First-principles data

In experiments on BaCu2GeS4 (P3121), the band gap is 2.47 eV (powder). Calculations on BaCu2GeS4 [P3121] with HSE06 hybrid DFT yield a calculated band gap of 2.4 eV.